DFT results

With HSE06@PBE, we obtain for monoclinic CsHSO4 (-1% biaxial strain in the (100) plane) a calculated smallest direct gap of 7.225 eV.

With MACE-MPA-0 (machine-learned potential), we obtain for CaCdSnH2 (space group P3m1) a lowest optical phonon frequency at Γ (imaginary shown as negative) of -44.25 cm^-1.

With RPBE, we obtain for HfMoN2 (space group P-6m2) a mean atomic volume of 11 Å3/atom.

Calculations on Fe2TeO6 (space group P42/mnm) (spins alternating (100) planes) with HSE06 hybrid DFT yield a largest single-site spin moment (m_max) of 4.025 Bohr magnetons. In experiments on Fe2TeO6 (P42/mnm), the ordered moment is 4.19 μB (for Fe, 4.2 K).

With PET-MAD-S 1.6 (machine-learned potential), we obtain for Ti2TaMoAl12 (space group P4/mmm) (+3% shear strain between [110] and [001]) a strain-induced change in total energy of 4.393 meV per atom and a shearing stress (τ) of 3.045 GPa.

Calculations on HgAg6Cl8 (space group Fm-3m) with PET-OMat-S (machine-learned potential) yield a shear modulus (VRH average) of 5.35 GPa, a polycrystalline Young's modulus (Hill) of 15.27 GPa, an elastic stiffness coefficient c11 of 41.69 GPa, an elastic stiffness coefficient c12 of 30.68 GPa, an elastic stiffness coefficient c13 of 31.31 GPa and an elastic stiffness coefficient c33 of 41.39 GPa.

With GFN1-xTB (tight binding), we obtain for anatase TiO2 (space group I41/amd) (+1% uniaxial strain along [110]) a strain-induced change in total energy of 0.585 meV per atom and a σ_uniaxial (tensile > 0) of 1.844 GPa.

Calculations on Sn2PtS6 (space group P-3m1) with PET-OMat-S+D3(BJ) (machine-learned potential) yield an elastic stiffness coefficient c44 of 14.06 GPa and a Poisson's ratio from the Hill-averaged bulk and shear moduli of 0.239.

Calculations on CsPbBr3 (space group I4/mcm) with HSE06@PBE yield a calculated bandgap energy of 2.3 eV.

With PBE+D3(BJ), we obtain for t-Te (at 3 GPa) (remark: without LO-TO splitting) a top zone-centre optical mode of 129 cm^-1. Experiment gives Te (crystalline tellurium, P3121) at ambient pressure a highest zone-centre phonon of 142 cm⁻¹ (Raman scattering).

Calculations on YZrFe4 (space group F-43m) with GGA-PBEsol yield an enthalpy of formation of -0.2 eV per atom.

Calculations on GeSi5C6 (space group P3m1) with PET-OMAD-S+D3(BJ) (machine-learned potential) yield a shear modulus (VRH average) of 170.9 GPa, a polycrystalline Young's modulus (Hill) of 405.0 GPa, an elastic stiffness coefficient c11 of 462.8 GPa, an elastic stiffness coefficient c12 of 116.8 GPa, an elastic stiffness coefficient c13 of 63.29 GPa and an elastic stiffness coefficient c33 of 515.9 GPa.